Computed values

rev-vdW-DF2 run on rhombohedral SrSbSe3 (space group R-3), 2D form, layer count 1 finished: electron affinity χ = 4.77 eV
DFT-PBEsol run on monoclinic ordered In0.25Al0.75N(010) surface (space group Cm), 6.4-Å-thick slab finished: ionization energy = 5.65 eV
WC run on Ga3AsN2 (space group Cmc21), (110) surface, 10.3 Å film (remark: doubtful: it includes the strain energy of another functional's geometry) finished: surface energy γ = 0.96 J/m²
DFT-r2SCAN run on monoclinic Ti3IrSi4 (space group Pm), neutral Si on the Ir site (SiIr), 32-atom supercell finished: density of states N(E) averaged over approximately E_F ± 0.4 eV = 0.502 states/eV per atom
DFT-PBE run on rock-salt LuN finished: modulus of rigidity (Hill average) = 146.0 GPa, Hill Young's modulus E_H = 344.7 GPa, elastic stiffness coefficient c11 = 367.7 GPa, elastic stiffness coefficient c12 = 85.48 GPa, elastic stiffness coefficient c44 = 149.4 GPa, Poisson's ratio (Hill) = 0.180
PW91 run on NbN, (10-10) film, about 8 Å thick, with Ta for the outermost Nb finished: density of states N(E) averaged over approximately E_F ± 0.2 eV = 0.474 states/eV per atom
PET-OMat-S (machine-learned potential) run on tetragonal LiZrPt6 (space group P4/mmm) finished: average volume per atom = 15.6 Å³/atom
DFT-PBE run on triclinic Na2CuW2O8 (space group P-1) finished: ΔH_f = -1.87 eV atom⁻¹
revTPSS run on tetragonal Na3PSe4 (space group P-421c) finished: directionally averaged hole effective mass (harmonic mean) = 0.746 m_0
DFT-PBEsol run on monoclinic TiSiN2O (space group Cm) finished: average distance d_avg from Ti to the 4 nearest atoms = 1.923 Å
RPBE run on KNaSbNbO6 (space group F-43m) finished: electron effective mass = 0.33 m_0
PET-MAD-S 1.6 (machine-learned potential) run on B20 RhGe, substitutional As impurity at the Ge site (AsGe), 1 out of 16 finished: energy of substitution = 0.39 eV
PBE+D3(BJ) run on Bi3SbTe6 (space group Pm), sheet, 2 layers (remark: doubtful) finished: cleavage energy E_cl = 0.35 J/m²
MACE-MPA-0 (machine-learned potential) run on beta-GaAlO3 (space group C2/m), (100) surface, 17.7 Å film finished: surface energy γ = 0.63 J/m²
DFT-PBE run on δ-WN, substitutional vanadium impurity at the W site, 1 out of 18 finished: a = 2.866 Å, lattice constant c = 2.883 Å, ⟨d_NN⟩ (dopant site, 6-fold coordination) = 2.172 Å, relative variation of the volume per atom = -0.845 %
WC run on rhombohedral Sc3GaO6 (space group R3) (remark: doubtful: it includes the strain energy of another functional's geometry) finished: mixing energy relative to Sc2O3 and Ga2O3 in the R-3c structure = 21.87 meV per atom
SevenNet-0 (machine-learned potential) run on monoclinic GaSc3SeTe5 (space group Pm) finished: ω_max(Γ) of the simulation cell = 214.2 1/cm
DFT-PBE run on Cs2Rb (space group Fmmm), (010) surface, 11.3 Å film finished: electron work function = 2.09 eV
DFT-r2SCAN run on rhombohedral Hf2Ti3CN4 (space group R3m), substitutional B impurity at the N site (BN) (site 3 of 4), 8.33% B doping finished: density of states N(E) averaged over approximately E_F ± 0.4 eV = 0.309 states/eV per atom
DFT-r2SCAN run on L21-TiNi2Al(110) surface, 8.3-Å-thick slab finished: density of states N(E) averaged over approximately E_F ± 0.2 eV = 0.671 states/eV per atom
DFT-PBE run on As2Se3, neutral Se-site vacancy (VSe) (site 1 of 3) in a sheet, 30-atom supercell finished: thickness excluding van der Waals radii = 6.069 Å, mean radial shift ⟨Δr⟩ of the defect's first neighbours (negative if inward) = -0.208 Å, maximum host-atom displacement Δr_max = 0.641 Å
AM05 run on monoclinic InAlO3 (space group C2/m) finished: ΔH_f = -2.20 eV atom⁻¹
DFT-PBEsol run on Cu2TlSe2 (space group I4/mmm), (100) surface, 3.8 Å film finished: electron work function = 4.91 eV
RPBE run on chalcopyrite BeSnAs2(110) surface (space group I-42d), 4.0-Å-thick slab (remark: doubtful: it includes the strain energy of another functional's geometry) finished: surface energy γ = 0.57 J/m²
DFT (LDA) run on Ge5C3 (space group P-43m) finished: longitudinal acoustic velocity (polycrystalline average) = 7.031 km/s, speed of sound (shear waves, polycrystal) = 4.347 km/s, Debye temperature Θ_D from the average sound velocity = 596.3 K
DFT-PBEsol run on monoclinic In4AlP3As2 (space group Cm), neutral P-site vacancy (VP) (next to 1 Al and 3 In), 30-atom supercell finished: mean radial shift ⟨Δr⟩ of the defect's first neighbours (negative if inward) = -0.271 Å, maximum host-atom displacement Δr_max = 0.353 Å
DFT-PBE run on D0c Pt3Al finished: theoretical band gap = 0.00 eV
r2SCAN+rVV10 run on SnSe2, substitutional Br impurity at the Se site (BrSe) in a sheet, 12.5% Br doping (remark: doubtful) finished: electron work function = 5.23 eV
DFT-PBEsol run on trigonal Sn3Si8Ge (space group P31m) finished: theoretical band gap = 0.00 eV
HSE06@PBE run on WMoS2Te2 (space group Cm), sheet, 2 layers finished: electron affinity χ = 3.53 eV
DFT (LDA) run on Hf2Si (space group I4/mcm) finished: a = 6.452 Å, lattice constant c = 5.117 Å, density = 12.01 g/cc, mean NN distance = 2.687 Å, separation of the closest pair of atoms = 2.558 Å; vs experimental value: a = 6.553, c = 5.186 Å (Al2Cu type), density 11.7 g/cm³ (tetragonal, calculated from lattice constants)
DFT (LDA) run on β-GaSe, 2D form, number of layers: 2 finished: theoretical minimum direct band gap = 1.392 eV; vs experimental value: bulk GaSe (P63/mmc): smallest direct gap 1.97 eV (powder, diffuse reflectance)